tin zinc oxide (SnZnO2) [P3m1]; SevenNet-0 (machine-learned potential) (remark: without LO-TO splitting); ω_max(Γ) 443 cm^-1
ordered Ta0.2Nb0.8C [P-6m2]; r2SCAN; formation energy from the elements -0.27 eV atom⁻¹
HgPb2Se2Te [Immm]; PBE; formation energy from the elements -0.32 eV atom⁻¹
SbAlP2 [P-4m2]; r2SCAN; theoretical energy band gap 0.00 eV
ZnP2O6 [Cc], +1% uniaxial strain along [010]; PET-OMat-S (machine-learned potential); average volume per atom 14.2 A^3/atom; vs experiment: unstrained ZnP2O6 (Cc): volume = 13.17 Å³/atom (293 K, diffraction)
YInSc2Al2N6 [C2], -1.6% uniaxial strain along [010]; PBE; energy difference ΔE with respect to the unstrained lattice 3.142 meV per atom; tension-positive uniaxial stress -5.337 GPa
Cu-Ni-Al compound Cu2NiAl [Fm-3m], on the lattice of Cu2NiSn; PBEsol; D(E) averaged from about 0.2 eV below to about 0.2 eV above E_F 0.468 states/eV per atom; avg. Fermi velocity v_F 7.297 10⁵ m/s; highest spin magnetic moment among all atomic sites 0.000 μ_B
Ni-Fe compound Ni2Fe3 [Immm]; MACE-MPA-0 (machine-learned potential); G_H 65.71 GPa; Hill Young's modulus E_H 172.9 GPa; Poisson's ratio (Hill) 0.316; longitudinal sound speed in the polycrystalline material 5.454 km s⁻¹; polycrystalline transverse sound velocity 2.830 km s⁻¹; Debye temperature Θ_D from the average sound velocity 417.4 K; vs experiment: Fe0.60Ni0.40 (alloy, Fm-3m): shear modulus = 72 GPa (paramagnetic-state modulus)
ordered Ba0.5Sr0.5HfO3 [R3m]; revPBE; theoretical smallest valence-to-conduction band gap at the same k-point 3.770 eV
CoSi2 [P4/mmm]; PBEsol (remark: without LO-TO splitting); ω_max(Γ) 520 cm^-1
corundum V2O3 [R-3c]; PBEsol; average volume per atom 9.4 A^3/atom; vs experiment: volume = 9.91 Å³/atom (diffraction)
TaNbCo4 [R-3m]; PBEsol; formation energy from the elements -0.23 eV atom⁻¹
cobalt nickel silicide (Co2Ni3Si10) [Immm]; PBEsol; unit cell dimension a 3.777 Å; b-axis length 5.336 Å; lattice parameter c 18.89 Å; D_calc 5.014 g/cc; average nearest-neighbor distance 2.288 Å; minimum distance from Ni to its nearest neighbors 2.300 Å
Na-Au compound NaAu2 [Fd-3m]; r2SCAN; wavenumber of the lowest-lying optical phonon at the Brillouin zone centre (negative if imaginary) 54.33 cm^-1
ruthenium platinum nickel silicide (RuPt2NiSi4) [Pm]; PBEsol; average volume per atom 13.8 A^3/atom
AlGa2P2Sb [P3m1]; PBE; elastic tensor component C44 34.33 GPa; Poisson's ratio (Hill) 0.262; longitudinal sound speed in the polycrystalline material 5.237 km s⁻¹; polycrystalline transverse sound velocity 2.976 km s⁻¹; Debye temperature Θ_D from the average sound velocity 343.0 K
HCrSe2 [Cmcm]; PET-OMat-S (machine-learned potential); G_H 21.47 GPa; Hill Young's modulus E_H 56.85 GPa; Poisson's ratio (Hill) 0.324; longitudinal sound speed in the polycrystalline material 4.223 km s⁻¹; polycrystalline transverse sound velocity 2.156 km s⁻¹; Debye temperature Θ_D from the average sound velocity 269.7 K
tetragonal HfSrO3 [I4/mcm], -2.4% biaxial strain in the (001) plane, other dimensions held; PBE; average nearest-neighbor distance 2.162 Å; minimum distance from O to its nearest neighbors 2.051 Å; distance from oxygen to the furthest atom in its first coordination sphere 2.081 Å
tausonite (TiSrO3), +1.5% biaxial strain in the (001) plane; LDA; theoretical energy band gap 1.72 eV; vs experiment: unstrained TiSrO3 (Pm-3m): band gap = 3.2 eV (powder, photoelectrochemical photocurrent spectrum)
SnPbSe2Te, atomically thin sheet; rVV10 (remark: doubtful); E_vac − E_F 5.91 eV
36R-ZnS; PBEsol; formation energy from the elements -0.82 eV atom⁻¹; vs experiment: ZnS (phase not stated): formation enthalpy = -205.6 kJ/mol (298 K)
InGaNAs [P3m1]; PBE (remark: doubtful); avg. Fermi velocity v_F 3.498 10⁵ m/s
potassium iron arsenide (KFe2As2) [I4/mmm], -3% uniaxial strain along [110]; MACE-MPA-0 (machine-learned potential); average volume per atom 19.7 A^3/atom
Co6PtNi [P-6m2]; LDA; magnetic moment per atom 1.33 μ_B/atom
InTe [P63/mmc]; PBE; Debye temperature Θ_D from the average sound velocity 191.3 K; vs experiment: InTe (I4/mcm): Debye temperature = 169 K (single crystal, calorimetric, T^3 term of the specific heat)
rhenium cobalt germanide (ReCoGe2) [P21], on the lattice of ReCoSi2; PBEsol; D(E) averaged from about 0.2 eV below to about 0.2 eV above E_F 0.423 states/eV per atom
In3Bi [Fm-3m], on the lattice of Li3Bi; PET-OMat-S (machine-learned potential); elastic tensor component C11 243.6 GPa; elastic tensor component C12 255.5 GPa; elastic tensor component C44 57.89 GPa
ordered InSe0.5S0.5, atomically thin sheet; HSE06@PBE; theoretical smallest valence-to-conduction band gap at the same k-point 2.813 eV
Co-Ni-Al compound CoNiAl2 [P2/m], -0.75% biaxial strain in the (010) plane; MACE-MPA-0 (machine-learned potential); energy difference ΔE with respect to the unstrained lattice 1.197 meV per atom; average of the two in-plane principal stresses (tension taken as positive) -2.092 GPa
PF5 [P63/mmc], +2.25% shear strain between [1-100] and [0001]; r²SCAN+D3(BJ); average nearest-neighbor distance 1.557 Å; minimum distance from P to its nearest neighbors 1.537 Å; distance from phosphorus to the furthest atom in its first coordination sphere 1.597 Å
Ag2Ge2O3 [R-3m], at 3 GPa; PBEsol; change in cell volume -3.158 %
SbO2 [Fm-3m]; SevenNet-0 (machine-learned potential); average volume per atom 12.2 A^3/atom; vs experiment: SbO2 (Pna21): volume = 12.83 Å³/atom (diffraction)